Calculated properties

Crystal	Symmetry	System	Functional	Remark	Result	experiment
TiNbN2	I41/amd	(001) surface, 6.4 Å film	optB88-vdW	doubtful: it includes the strain energy of another functional's geometry	surface energy 1.6 J/m²	-
TaCo3	R-3m	-	r²SCAN	-	density of states within about 0.4 eV of the Fermi level 0.867 states/eV per atom	-
BaAl4	I4/mmm	(100) surface, 6.9 Å film	PBE	-	work function 3.6 eV	-
ferroelectric NaNO$_2$	-	-	r²SCAN	-	lattice constant a 3.457 Å; lattice constant b 5.383 Å; lattice constant c 5.497 Å	a = 3.665, b = 5.358, c = 5.67 Å (diffraction, on the paper's own axes)
InGa3S4	P3m1	As substituting for S (site 1 of 4), 1 in 16	PBE+D3(BJ)	doubtful: the moment doesn't fit the electron count, so bands are partly filled on this k-mesh	net spin moment of the cell 0.859 μB; largest spin moment on one atom 0.252 μB	-
AlB2-type NbB$_2$	P6/mmm, #191	-	PET-MAD-S 1.6 (machine-learned potential)	-	volume 9 Å³ per atom	-
ordered W$_{0.5}$Mo$_{0.5}$S$_{0.5}$Te$_{1.5}$	Cm, #8	sheet, 2 layers	LDA	-	calculated band gap 0.7 eV	-
cubic perovskite BaMoO$_3$	Pm$\bar{3}$m, #221	-	SCAN	-	density of states within about 0.4 eV of the Fermi level 0.414 states/eV per atom	-
WSSe	P3m1, #156	antimony-for-selenium substitution (site 2 of 4), 1 in 12	PBE+D3(BJ)	doubtful	net spin moment of the cell 0.088 μB; largest spin moment on one atom 0.011 μB	-
Cu$_3$NbSe$_3$S	R3m, #160	neutral niobium vacancy, 32-atom cell	PW91	-	net spin moment of the cell 0.997 μB; largest spin moment on one atom 0.108 μB	-
NbP2	C2/m	(100) surface, 11.6 Å film	rev-vdW-DF2	-	surface energy 2.5 J/m²	-
ZnSiN$_2$	P3m1, #156	-	PET-MAD-S 1.6 (machine-learned potential)	-	volume 10 Å³ per atom	-
Cu(001) surface	-	5.5 Å film	r²SCAN	-	density of states within about 0.2 eV of the Fermi level 0.304 states/eV per atom	-
BeGeAs2	R3m	-	RPBE	doubtful	shear modulus (Hill average) 45.02 GPa; Young's modulus (Hill average) 108.1 GPa; elastic constant C11 133.7 GPa; elastic constant C12 30.57 GPa; elastic constant C13 27.36 GPa; elastic constant C33 107.9 GPa	-
In3GaN4	P3m1	O substituting for N (site 2 of 4), 1 in 16	LDA	doubtful: it includes the strain energy of another functional's geometry	substitution energy -2.3 eV	-
A15 V$_3$Al	-	lead-for-aluminum substitution, 1 in 8	PBEsol	-	substitution energy 1.2 eV	-